Simulation summary

At the PET-OMAD-S (machine-learned potential) level, intermetallic ZrAl2Ga in #123 shows an elastic constant C44 of 63.58 GPa, a Poisson's ratio (Hill average) of 0.258, a longitudinal speed of sound in a polycrystal of 5.575 km/s, a transverse speed of sound in a polycrystal of 3.183 km/s and an elastic Debye temperature of 412.0 K.

At the PET-OMat-S (machine-learned potential) level, Ti2Pb in P63/mmc shows an elastic constant C44 of 39.75 GPa, a Poisson's ratio (Hill average) of 0.315, a longitudinal speed of sound in a polycrystal of 4.246 km/s, a transverse speed of sound in a polycrystal of 2.206 km/s and an elastic Debye temperature of 273.9 K.

At the BLYP level, AgGa3As2S2 in #115 shows an elastic constant C44 of 32.20 GPa, a Poisson's ratio (Hill average) of 0.265, a longitudinal speed of sound in a polycrystal of 4.363 km/s, a transverse speed of sound in a polycrystal of 2.469 km/s and an elastic Debye temperature of 281.4 K.

At the MACE-MPA-0 (machine-learned potential) level, YLiO2 in P63/mmc shows an elastic constant C44 of 2.44 GPa and a Poisson's ratio (Hill average) of 0.385.

According to DFT (PBEsol), yttrium pyrosilicate in #227 has an elastic constant C44 of 136.6 GPa, a Poisson's ratio (Hill average) of 0.253, a longitudinal speed of sound in a polycrystal of 9.005 km/s, a transverse speed of sound in a polycrystal of 5.181 km/s and an elastic Debye temperature of 793.8 K. Measurements on Y2Si2O7 (C2/m) find a Poisson's ratio of 0.32.

According to DFT (PBEsol), Tl2SCl6 in Fm-3m has an elastic constant C44 of 12.27 GPa, a Poisson's ratio (Hill average) of 0.288, a longitudinal speed of sound in a polycrystal of 2.630 km/s, a transverse speed of sound in a polycrystal of 1.434 km/s and an elastic Debye temperature of 163.5 K.

At the PET-OMat-S (machine-learned potential) level, intermetallic ZrMoRu in #107 shows an elastic constant C44 of 75.66 GPa, a Poisson's ratio (Hill average) of 0.370, a longitudinal speed of sound in a polycrystal of 5.154 km/s, a transverse speed of sound in a polycrystal of 2.341 km/s and an elastic Debye temperature of 304.9 K.

According to MACE-MPA-0 (machine-learned potential), potassium sodium niobium oxide (K2NaNbO4) in #82 has an elastic constant C44 of 19.83 GPa, a Poisson's ratio (Hill average) of 0.330, a longitudinal speed of sound in a polycrystal of 4.304 km/s, a transverse speed of sound in a polycrystal of 2.167 km/s and an elastic Debye temperature of 266.2 K.

According to DFT (PBEsol), TiTaWPt in F-43m has an elastic constant C44 of 104.6 GPa, a Drude plasma energy (mean over directions) of 4.937 eV, a resistivity times mean free path, ρλ (mean over directions) of 8.540 10⁻¹⁶ Ω m², a Poisson's ratio (Hill average) of 0.333, a longitudinal speed of sound in a polycrystal of 4.748 km/s and a transverse speed of sound in a polycrystal of 2.377 km/s.

According to PET-OMAD-S (machine-learned potential), ScHfAuZn in P4mm has an elastic constant C44 of 65.28 GPa, a Poisson's ratio (Hill average) of 0.342, a longitudinal speed of sound in a polycrystal of 3.801 km/s, a transverse speed of sound in a polycrystal of 1.865 km/s and an elastic Debye temperature of 237.0 K.

According to PET-OMAD-S (machine-learned potential), ordered InP0.8Sb0.2 in #119 has an elastic constant C44 of 35.79 GPa, a Poisson's ratio (Hill average) of 0.304, a Vickers hardness (empirical estimate) of 4.033 GPa, a longitudinal speed of sound in a polycrystal of 4.342 km/s, a transverse speed of sound in a polycrystal of 2.304 km/s and an elastic Debye temperature of 255.4 K.

According to DFT (PBEsol), In2Al2PBi3 in #156 has an elastic constant C44 of 15.89 GPa, a Poisson's ratio (Hill average) of 0.311, a longitudinal speed of sound in a polycrystal of 3.360 km/s, a transverse speed of sound in a polycrystal of 1.759 km/s and an elastic Debye temperature of 185.3 K.